Calculated properties

formula, space group, case, method, mean atomic volume [Å^3/atom], experiment
BaPd₂As₂, C2/m, 3 GPa, r²SCAN, 20.5, -
CeAuGe, P63mc, -, PET-OMat-S (machine-learned potential), 23.0, volume = 22.79 Å³/atom (diffraction)
CuCo₃Au₃In₃, P3m1, -, GGA-PBEsol, 16.6, -
Ca₆IrO, P3̄1m, -, DFT-LDA, 28.7, -
ZrNb₃CrN₅, Imm2, -, SevenNet-l3i5 (machine-learned potential), 10.8, -
Rb₃NaAu₂As₂, Pm, -, HSE, 31.6, -
TeO₃, R3̄c, "ε_[0001] = -1.6%, uniaxial", r²SCAN, 11.5, unstrained TeO3 (R-3c): volume = 11.27 Å³/atom (diffraction)
Ni₃Sn, Fm3̄m, 4 GPa, MACE-MPA-0 (machine-learned potential), 12.7, Ni3Sn (Fm-3m) at ambient pressure: volume = 13.37 Å³/atom (diffraction)
Y₂CoCuO₆, R3̄, -, PET-OMat-S (machine-learned potential), 10.8, -
KAgPbSe₂, P2/c, -, r²SCAN, 32.8, -
Sc3CoCd, P63/mmc, -, r²SCAN, 21.0, -
Ca₄Mg₄Si₃Ge, I4mm, (001) plane strained biaxially by +0.5%, SOGGA11, 25.6, -
Se, Cmme, 1.5 GPa, optB88-vdW, 28.3, "Se (P21/c) at ambient pressure: volume = 29.25 Å³/atom (150 K, diffraction)"
SrIn₂O₄, R3̄m, -, rev-vdW-DF2, 16.1, SrIn2O4 (Pnma): volume = 13.10 Å³/atom (diffraction)
M'-YTaO₄, P2/c, -, HSE, 12.3, volume = 12.25 Å³/atom (diffraction)
Mg₂InSbO₆, R3, -, SevenNet-0+D3(BJ) (machine-learned potential), 11.4, -
Hf₃Te₂, I4/mmm, -, rVV10, 25.6, -
Sr₂Au₃Ag₄, Fmmm, -, MACE-MPA-0 (machine-learned potential), 22.4, -
TiSe₂, R3m, 0.5 GPa, r2SCAN+D3(BJ), 21.7, TiSe2 (P-3m1) at ambient pressure: volume = 21.80 Å³/atom (diffraction)
Cd₂Hf₃O₈, C2/m, -, r²SCAN, 13.9, -
Ba₄Cu₂Au, P1, Cm site ordering, GGA-PBEsol, 36.4, -
Ti₇Mn₂, C2/m, (001) plane strained biaxially by +0.8%, GGA-PBEsol, 15.0, -
Y₆WS₁₂, R3̄, (0001) plane strained biaxially by -0.8%, MACE-MPA-0 (machine-learned potential), 23.2, -
Tl₂TaSCl₅, I4mm, -, PET-MAD-S 1.6 (machine-learned potential), 27.4, -